Calculated properties

r²SCAN run on MnPtTe (space group R3m), -1.5% uniaxial strain along [1-100], other dimensions held finished: net magnetization = 0.00 μB per atom
LDA run on alpha-strontium metasilicate, -1.2% uniaxial deformation along [010] finished: calculated minimum direct band gap = 4.683 eV
optB88-vdW run on Zr2MnCu (space group Immm), +3% equibiaxial strain in (001), other strain components zero finished: near-Fermi-level density of states (DOS, window half-width ≈ 0.4 eV) = 0.963 states/eV per atom
LAK run on TaF3Cl (space group Pm-3m), in the VF3Cl lattice finished: calculated band gap = 0.00 eV
r²SCAN run on Mg2CdZnS4 (space group Cm) finished: calculated minimum direct band gap = 2.652 eV
r²SCAN run on Lu2C (space group R-3m), in the Y2C lattice finished: Debye temperature from elastic constants = 228.5 K
r²SCAN run on Ba2Al2P2O (space group I4/mmm), on the lattice of Ba2Sc2P2O finished: near-Fermi-level density of states (DOS, window half-width ≈ 0.2 eV) = 0.378 states/eV per atom
PBEsol run on CaOsFeP2 (space group I-4m2) finished: near-Fermi-level density of states (DOS, window half-width ≈ 0.2 eV) = 0.407 states/eV per atom, Voigt–Reuss–Hill shear modulus = 92.03 GPa, VRH Young's modulus = 221.3 GPa, elastic modulus C11 = 303.1 GPa, elastic modulus C12 = 110.3 GPa, elastic modulus C13 = 60.16 GPa
PBEsol run on KSmSe2 (space group R-3m) finished: cell parameter a = 4.272 Å, unit cell dimension c = 22.47 Å, crystallographic density D_x = 4.873 g/cm³, average nearest-neighbor distance = 3.010 Å
HSE06 run on HgCd3Se2Te2 (space group R3m) finished: calculated minimum direct band gap = 0.631 eV
HSE12s run on Mg4RhAu (space group Cmmm) finished: near-Fermi-level density of states (DOS, window half-width ≈ 0.2 eV) = 0.328 states/eV per atom
HSE06+D3 run on C8H4N2Se2 (space group P2_1/c), under 1 GPa finished: d_max from N to its first coordination shell = 1.382 Å, volumetric strain = -7.472 %
PET-OMAD-S (machine-learned potential) run on Cd4MgSTe4 (space group Cm) finished: lowest optical phonon frequency at Γ (imaginary shown as negative) = 31.36 cm⁻¹
r2SCAN+rVV10 run on Sn3ZrS3Se5 (space group P3m1) finished: crystallographic density D_x = 5.194 g/cm³, average nearest-neighbor distance = 2.645 Å, cell parameter a = 3.763 Å, unit cell dimension c = 24.46 Å, Zr-site bond length averaged over the 6 nearest neighbours = 2.637 Å
PET-MAD-S 1.6 (machine-learned potential) run on Ni2AuCuIn8 (space group P422), applied [001]–[110] shear of +1.5% finished: E_strained − E_unstrained = 0.164 meV per atom, τ_shear = 0.165 GPa
vdW-DF-C09 run on Ba2IrPtIn4 (space group Amm2), ε = +2% along [010], all other strain components zero (remark: doubtful) finished: near-Fermi-level density of states (DOS, window half-width ≈ 0.2 eV) = 0.420 states/eV per atom
rev-vdW-DF2 run on Ga6TeSe2S3 (space group P3m1), +1.5% uniaxial deformation along [1-100] finished: volume per atom = 24.4 Å³/atom
PBEsol run on Ba2PdCu3Ga4 (space group P-4m2) finished: lowest optical phonon frequency at Γ (imaginary shown as negative) = 33.41 cm⁻¹
r²SCAN run on IrGe (space group P2_1/c), in the IrSi lattice finished: average nearest-neighbor distance = 2.419 Å, Ge-site bond length averaged over the 8 nearest neighbours = 2.554 Å
PET-OMat-S (machine-learned potential) run on MnFe2Co4Ni2 (space group P3m1) finished: elastic modulus C44 = 61.38 GPa, Poisson's ratio from the Hill-averaged bulk and shear moduli = 0.282, aggregate compressional wave velocity V_P = 5.386 km s⁻¹, polycrystalline transverse sound velocity = 2.965 km s⁻¹, Debye temperature from elastic constants = 442.5 K
PET-OMat-S (machine-learned potential) run on VTaGe (space group I4/mmm) (remark: without LO-TO splitting) finished: highest phonon wavenumber at q = 0 (without LO–TO splitting) = 259 cm⁻¹
HSE06 run on Mg4WTe3O16 (space group C2), -3% equibiaxial strain in (001), other strain components zero finished: calculated minimum direct band gap = 4.542 eV, half-trace of the in-plane stress tensor (compression negative) = -11.52 GPa
PET-OMat-S (machine-learned potential) run on Nb2Co3 (space group I4/mmm) finished: lowest optical phonon frequency at Γ (imaginary shown as negative) = 115.1 cm⁻¹
PBEsol run on TiMoCN (space group P4/mmm), on the lattice of TiZrCN finished: near-Fermi-level density of states (DOS, window half-width ≈ 0.2 eV) = 0.601 states/eV per atom, mean Fermi speed = 5.401 10⁵ m/s
PBEsol run on CrPS4, sheet finished: ionization energy = 5.65 eV
rev-vdW-DF2 run on Hf5Ir (space group C2/m) (remark: doubtful: it includes the strain energy of another functional's geometry) finished: ΔE_f = -0.31 eV atom⁻¹
EAM (force field) run on Co5CuTi6 (space group Cmmm) finished: volume per atom = 14.3 Å³/atom
MACE-MPA-0 (machine-learned potential) run on WIr5Pd2 (space group Fmmm) finished: lowest optical phonon frequency at Γ (imaginary shown as negative) = 94.49 cm⁻¹
HSE06 run on RuSn2 (space group Fm-3m) finished: volume per atom = 20.9 Å³/atom [experimental value: RuSn2 (I4/mcm): volume = 19.37 Å³/atom (diffraction)]
PET-MAD-S 1.6 (machine-learned potential) run on Ba2IrCuZn4 (space group Amm2) finished: ΔE_f = -0.26 eV atom⁻¹
MACE-MPA-0 (machine-learned potential) run on Mg2La2Sb2As (space group I4/mmm) finished: volume per atom = 29.1 Å³/atom
HISS run on Al5PtPd2 (space group I4/mmm) finished: near-Fermi-level density of states (DOS, window half-width ≈ 0.2 eV) = 0.160 states/eV per atom